DFT results

[SevenNet-l3i5 (machine-learned potential)] Al4AsP2Sb in No. 25: compression modulus = 64 GPa
[PET-OMat-S (machine-learned potential)] Ge3Mn4Si in No. 146: compression modulus = 111 GPa
[r2SCAN] C2TaTi in No. 123: compression modulus = 305 GPa
[PBEsol] YSc2InN4 in P2/m: compression modulus = 190 GPa
[GFN1-xTB (tight binding)] Mo3S8Zr in No. 25 (remark: doubtful: it relaxed to a cell whose proportions differ from the given one's by over 8%): compression modulus = 52 GPa
[SevenNet-0 (machine-learned potential)] GeS in Fm-3m, on the lattice of GeSe: compression modulus = 34 GPa; vs lab value: unstrained GeS (alpha-SnS type, Pnma): bulk modulus = 40.7 GPa
[PET-OMAD-S (machine-learned potential)] C5Hf4Zr in No. 166: compression modulus = 224 GPa
[PBE] Cd2SeTe in No. 156: compression modulus = 39 GPa
[PET-MAD-S 1.6+D3(BJ) (machine-learned potential)] pyrochlore AgTaO3 in Fd-3m: compression modulus = 129 GPa
[PBEsol] O4Sr3Zn in No. 221: compression modulus = 101 GPa
[PET-MAD-S 1.6+D3(BJ) (machine-learned potential)] 1T-tin diselenide in No. 164: compression modulus = 37 GPa
[SevenNet-l3i5 (machine-learned potential)] CoRuSi2 in No. 4: compression modulus = 193 GPa
[PBE] Zn5S2SeTe2 in I-4m2: compression modulus = 55 GPa
[SevenNet-l3i5 (machine-learned potential)] cubic perovskite GeO3Ti: compression modulus = 200 GPa
[SevenNet-l3i5 (machine-learned potential)] Cl3Co2N3Sc2 in No. 187 (remark: not the ground state): compression modulus = 90 GPa
[PET-MAD-S 1.6 (machine-learned potential)] β-tin nitride: compression modulus = 116 GPa; vs lab value: Sn3N4 (γ, spinel, Fd-3m): bulk modulus = 149 GPa (equation of state)
[PBEsol] 4H-Ag in P63/mmc: compression modulus = 118 GPa; vs lab value: Ag (Fm-3m): bulk modulus = 103.6 GPa (single crystal, from (C11+2C12)/3, ultrasonic)
[PET-OMat-S (machine-learned potential)] HfNbSi2 in No. 47: compression modulus = 142 GPa
[PET-MAD-S 1.6 (machine-learned potential)] tungsten triselenide (WSe3) in No. 221: compression modulus = 80 GPa
[PET-OMat-S (machine-learned potential)] MnRu in No. 221: compression modulus = 225 GPa
[PET-OMAD-S (machine-learned potential)] hexagonal tungsten mononitride in No. 187: compression modulus = 360 GPa; vs lab value: bulk modulus = 383 GPa
[r2SCAN] IrP2Zr in No. 129: compression modulus = 168 GPa
[LDA] Ge2Sc2Se5 in No. 164: compression modulus = 46 GPa
[PET-OMAD-S (machine-learned potential)] AuCs2I6In in No. 123: compression modulus = 24 GPa